Computed values

Crystal  Space group  System  Method  Remark  Result  measured
Nb2Mo  P-3m1  -  DFT (PBEsol)  -  volumetric mass density 9.383 g/cm3; avg. NN distance r_NN 2.763 angstrom; length of lattice vector a 4.510 angstrom; unit-cell edge length c 2.831 angstrom; average distance from the Nb site to its 8 nearest neighbors 2.787 angstrom  -
Ge2As2S2Te3  Cm  -  DFT (r2SCAN)  -  volumetric mass density 4.957 g/cm3; avg. NN distance r_NN 2.486 angstrom; length of lattice vector a 13.27 angstrom; b-axis lattice constant 5.645 angstrom; unit-cell edge length c 9.267 angstrom; conventional unit-cell parameter β 134.2 deg  -
epsilon-FeSi  P213  -  DFT (PBEsol)  -  volumetric mass density 6.517 g/cm3; avg. NN distance r_NN 2.261 angstrom; length of lattice vector a 4.406 angstrom; average distance from the Fe site to its 13 nearest neighbors 2.520 angstrom  density = 6.16 g/cm³ (X-ray), a = 4.482 Å
FeCo2Mn  P4mm  -  DFT (PBE)  doubtful  volumetric mass density 8.666 g/cm3; avg. NN distance r_NN 2.473 angstrom; length of lattice vector a 2.482 angstrom; unit-cell edge length c 7.110 angstrom; average distance from the Mn site to its 12 nearest neighbors 2.496 angstrom  -
K2AgAlCl6  Fm-3m  +1.6% biaxial strain in the (001) plane  DFT (PBE)  -  volumetric mass density 2.661 g/cm3; avg. NN distance r_NN 2.633 angstrom; smallest first-neighbour distance of silver 2.644 angstrom; maximum first-shell bond length around silver 2.798 angstrom; strain perpendicular to the (001) plane -1.482 %  -
antifluorite Li2O  -  -  DFT (r2SCAN)  -  volumetric mass density 2.076 g/cm3; avg. NN distance r_NN 1.980 angstrom; length of lattice vector a 4.573 angstrom; average distance from the O site to its 8 nearest neighbors 1.980 angstrom  density = 2013 kg/m³, or 2.013 g/cm³ (298 K), a = 4.611 Å (anti-fluorite, 298 K)
TaNbP2  P-6m2  -  DFT (PBE)  -  volumetric mass density 8.729 g/cm3; avg. NN distance r_NN 2.543 angstrom; length of lattice vector a 3.324 angstrom; unit-cell edge length c 13.35 angstrom; average distance from the P site to its 6 nearest neighbors 2.543 angstrom  -
CaAgAs  P63/mmc  -  DFT-LDA  -  volumetric mass density 5.918 g/cm3; avg. NN distance r_NN 2.735 angstrom; length of lattice vector a 4.377 angstrom; unit-cell edge length c 7.539 angstrom; average distance from the Ca site to its 12 nearest neighbors 3.152 angstrom  -
Ag2CuAl2  I4/mmm  -  DFT (PBEsol)  -  volumetric mass density 7.455 g/cm3; avg. NN distance r_NN 2.642 angstrom; length of lattice vector a 2.890 angstrom; unit-cell edge length c 17.77 angstrom; average distance from the Ag site to its 8 nearest neighbors 2.820 angstrom  -
Hf6C5N  C2/m  -  DFT-LDA  -  volumetric mass density 13.39 g/cm3; avg. NN distance r_NN 2.277 angstrom; length of lattice vector a 5.583 angstrom; b-axis lattice constant 9.668 angstrom; unit-cell edge length c 5.582 angstrom; conventional unit-cell parameter β 109.5 deg  -
TaCuAl2  I4/mmm  -  DFT (PBEsol)  -  volumetric mass density 8.184 g/cm3; avg. NN distance r_NN 2.672 angstrom; length of lattice vector a 3.778 angstrom; unit-cell edge length c 8.485 angstrom; average distance from the Cu site to its 12 nearest neighbors 2.784 angstrom  -
C15 ZrZn2  Fd-3m  -  DFT (PBEsol)  -  volumetric mass density 7.622 g/cm3; avg. NN distance r_NN 2.725 angstrom; length of lattice vector a 7.287 angstrom; average distance from the Zr site to its 16 nearest neighbors 3.055 angstrom  density = 7.16 g/cm³ (cubic), a = 7.41 Å (cubic)
PbSiSb2  R3m  -  PBE+D3(BJ)  -  volumetric mass density 5.713 g/cm3; avg. NN distance r_NN 2.682 angstrom; length of lattice vector a 4.154 angstrom; unit-cell edge length c 27.94 angstrom; average first-shell bond length around the Sb site 2.641 angstrom  -
Hg4PbSiP4  Amm2  at p = 4 GPa  DFT (PBEsol)  -  volumetric mass density 9.971 g/cm3; avg. NN distance r_NN 2.496 angstrom; smallest first-neighbour distance of phosphorus 2.311 angstrom; maximum first-shell bond length around phosphorus 2.311 angstrom; change in cell volume -16.55 %  -
InGaAlSb3  P3m1  -  DFT (PBE)  -  volumetric mass density 4.955 g/cm3; avg. NN distance r_NN 2.727 angstrom; length of lattice vector a 4.483 angstrom; unit-cell edge length c 22.21 angstrom; average distance from the Sb site to its 4 nearest neighbors 2.757 angstrom  -
NaScZr2O6  Pmm2  -  DFT (PBEsol)  -  volumetric mass density 4.167 g/cm3; avg. NN distance r_NN 2.065 angstrom; length of lattice vector a 4.004 angstrom; b-axis lattice constant 8.236 angstrom; unit-cell edge length c 4.185 angstrom; average distance from the Sc site to its 8 nearest neighbors 2.536 angstrom  -
ZrHfH4  C2/m  -  DFT (PBE)  -  volumetric mass density 8.469 g/cm3; avg. NN distance r_NN 2.048 angstrom; length of lattice vector a 5.581 angstrom; b-axis lattice constant 3.512 angstrom; unit-cell edge length c 5.602 angstrom; conventional unit-cell parameter β 102.2 deg  -
BaNi4PbSi2  P-6m2  -  DFT (PBEsol)  -  volumetric mass density 7.806 g/cm3; avg. NN distance r_NN 2.487 angstrom; length of lattice vector a 3.912 angstrom; unit-cell edge length c 10.20 angstrom; average distance from the Ba site to its 14 nearest neighbors 3.409 angstrom  -
HgZn4S5  R3m  -  DFT (PBE)  -  volumetric mass density 4.824 g/cm3; avg. NN distance r_NN 2.375 angstrom; length of lattice vector a 3.912 angstrom; unit-cell edge length c 48.50 angstrom; average distance from the Hg site to its 4 nearest neighbors 2.541 angstrom  -
BaPbGe2O6  P4/mmm  -  DFT (PBEsol)  -  volumetric mass density 8.323 g/cm3; avg. NN distance r_NN 2.100 angstrom; length of lattice vector a 5.488 angstrom; unit-cell edge length c 3.880 angstrom; average distance from the Ba site to its 12 nearest neighbors 2.754 angstrom  -
Cu2Zn3O5  R3m  -  DFT (PBEsol)  -  volumetric mass density 5.806 g/cm3; avg. NN distance r_NN 1.951 angstrom; length of lattice vector a 3.202 angstrom; unit-cell edge length c 38.97 angstrom; average distance from the Cu site to its 4 nearest neighbors 1.944 angstrom  -
CrTaN2  Cm  -  DFT (PBEsol)  not the ground state  volumetric mass density 9.902 g/cm3; avg. NN distance r_NN 2.058 angstrom; length of lattice vector a 4.138 angstrom; b-axis lattice constant 4.138 angstrom; unit-cell edge length c 5.462 angstrom; conventional unit-cell parameter β 110.6 deg  -
AuAg3In4  P3m1  -  DFT (PBEsol)  -  volumetric mass density 9.980 g/cm3; avg. NN distance r_NN 2.874 angstrom; length of lattice vector a 3.229 angstrom; unit-cell edge length c 18.06 angstrom; average distance from the Ag site to its 6 nearest neighbors 2.883 angstrom  -
cubic SrTiO3  Pm-3m  ε_biax = +1.5% in the (001) plane  DFT (PBEsol)  -  volumetric mass density 5.044 g/cm3; avg. NN distance r_NN 2.116 angstrom; smallest first-neighbour distance of strontium 2.764 angstrom; maximum first-shell bond length around strontium 2.796 angstrom; strain perpendicular to the (001) plane -0.844 %  unstrained SrTiO3 (tausonite, cubic perovskite, Pm-3m): density = 5.12 g/cm³
bcc Fe  Im-3m  -  DFT (PBEsol)  -  volumetric mass density 8.428 g/cm3; avg. NN distance r_NN 2.427 angstrom; length of lattice vector a 2.802 angstrom; average distance from the Fe site to its 8 nearest neighbors 2.427 angstrom  density = 7.87 g/cm³ (α, bcc, 298 K), a = 2.866 Å (α)
TiWO5  Pmn21  -  DFT (PBE)  -  volumetric mass density 5.459 g/cm3; avg. NN distance r_NN 1.817 angstrom; length of lattice vector a 3.813 angstrom; b-axis lattice constant 3.918 angstrom; unit-cell edge length c 12.69 angstrom; average distance from the Ti site to its 5 nearest neighbors 1.982 angstrom  -
Ga2PSb  P-4m2  ordering with P-4m2 symmetry, 17% of pairs unlike  DFT (r2SCAN)  -  volumetric mass density 4.997 g/cm3; avg. NN distance r_NN 2.498 angstrom; length of lattice vector a 4.100 angstrom; unit-cell edge length c 23.10 angstrom  -
In4AlN2As3  R3m  -  DFT (PBE)  -  volumetric mass density 5.456 g/cm3; avg. NN distance r_NN 2.360 angstrom; length of lattice vector a 3.938 angstrom; unit-cell edge length c 50.24 angstrom; average distance from the N site to its 4 nearest neighbors 2.293 angstrom  -
H4MgZnO4  C2/m  -  PBE+D3(BJ)  -  volumetric mass density 3.271 g/cm3; avg. NN distance r_NN 1.199 angstrom; length of lattice vector a 10.65 angstrom; b-axis lattice constant 3.181 angstrom; unit-cell edge length c 5.512 angstrom; conventional unit-cell parameter β 121.0 deg  -
HgMg2Se3  P-3m1  -  DFT (PBE)  -  volumetric mass density 6.046 g/cm3; avg. NN distance r_NN 2.790 angstrom; length of lattice vector a 3.976 angstrom; unit-cell edge length c 9.751 angstrom; average distance from the Hg site to its 6 nearest neighbors 2.893 angstrom  -
PbSnSeTe  R3m  -  DFT (PBEsol)  -  volumetric mass density 7.439 g/cm3; avg. NN distance r_NN 3.047 angstrom; length of lattice vector a 4.382 angstrom; unit-cell edge length c 21.45 angstrom; average distance from the Pb site to its 6 nearest neighbors 3.134 angstrom  -
AgAlSeS  I212121  -  DFT (PBE)  -  volumetric mass density 4.362 g/cm3; avg. NN distance r_NN 2.395 angstrom; length of lattice vector a 5.805 angstrom; b-axis lattice constant 5.964 angstrom; unit-cell edge length c 10.81 angstrom; average distance from the Al site to its 4 nearest neighbors 2.353 angstrom  -